Simulation summary

At the PET-OMat-S (machine-learned potential) level, BeMg$_{2}$SeTe$_{2}$ [#44] (ε$_{biax}$ = -2.4% in the (010) plane) shows an energy difference ΔE with respect to the unstrained lattice of 7.326 meV atom⁻¹ and a mean in-plane normal stress in the tension-positive convention of -1.807 GPa.

According to MACE-MPA-0 (machine-learned potential), Pd5AuC2 [C2] has a minimum optical phonon frequency ω$_{min}$ at the Γ point (imaginary modes negative) of 51.56 1/cm.

According to DFT (PBEsol), Hg$_{6}$S$_{3}$SeTe$_{2}$ [#8] has a mean bond length between the Hg site and its 4 nearest neighbours of 2.667 angstrom.

According to HSE06+D3, thiourea (CH$_{4}$N$_{2}$S) [#62] (under 2 GPa) has a calculated direct gap E$_{g}$,dir of 4.438 eV.

According to DFT (PBEsol), Ti2MnIr2PdAl2 [P-4m2] has a V/N of 13.7 Å³/atom.

According to DFT-LDA, Pb2ZrHfO6 [P4mm] has an E$_{f}$ of -2.81 eV/atom.

At the DFT (PBEsol) level, Cd$_{6}$Zn$_{4}$Se$_{2}$TeS$_{7}$ [#6] shows an E$_{f}$ of -0.58 eV/atom.

According to MACE-MPA-0 (machine-learned potential), NbCo$_{4}$Al$_{3}$ [#123] has a bulk modulus of 189 GPa.

According to r2SCAN meta-GGA, NbRu$_{2}$Al [#123] (ε$_{biax}$ = -1% in the (100) plane) has a unit-cell parameter c of 6.010 angstrom, a calculated density of 9.278 g/cm^3, an average nearest-neighbor distance of 2.646 angstrom, a shortest Al–X distance (X in the first shell) of 2.636 angstrom, a longest Al bond length in the first coordination shell of 2.636 angstrom and a strain component in the direction normal to (100) of 0.749 %.

According to PBEsol+D3(BJ), rock-salt RbF [#225] has a V/N of 21.1 Å³/atom. In experiments on RbF (Fm-3m), the volume is 22.43 Å³/atom (diffraction).

At the DFT (PBEsol) level, wurtzite CdS (ε$_{biax}$ = -1% in the (10$\bar{1}$0) plane) shows an effective mass of electrons of 0.12 m_e. In experiments on unstrained CdS (hexagonal, P63mc), the electron mass is 0.21 m_e.

At the HSE06 hybrid DFT level, K$_{2}$Ga$_{2}$As$_{3}$ [#14] (uniaxial strain ∥ [100]: +2.25%) shows a cell length a of 14.16 angstrom, a length of lattice vector b of 6.760 angstrom, a unit-cell parameter c of 15.71 angstrom, a calculated density of 3.909 g/cm^3, an average nearest-neighbor distance of 2.708 angstrom and a shortest K–X distance (X in the first shell) of 3.198 angstrom. As measured, K2Ga2As3 (P21/c) has a = 13.782, b = 6.739, c = 15.644 Å (diffraction structure determination, on the paper's own axes).

According to LAK, Na6CdSn2 [C2/m] (-1% biaxial strain in the (100) plane) has an electronic density of states near the Fermi level (within about 0.2 eV) of 0.086 states/eV per atom.

At the TASK level, A15 V$_{3}$Ir (ε$_{biax}$ = +2.4% in the (110) plane) (remark: doubtful) shows an electronic density of states near the Fermi level (within about 0.2 eV) of 0.559 states/eV per atom.

At the DFT (PBEsol) level, BaBF$_{5}$ [#31] (ε$_{biax}$ = +1% in the (001) plane) shows a calculated direct gap E$_{g}$,dir of 7.737 eV.

At the r2SCAN meta-GGA level, MnCo$_{2}$InN [#123] (uniaxial strain ∥ [001]: -1.6%) (remark: doubtful) shows an energy difference ΔE with respect to the unstrained lattice of 3.304 meV atom⁻¹ and a uniaxial stress σ (positive in tension) of -5.611 GPa.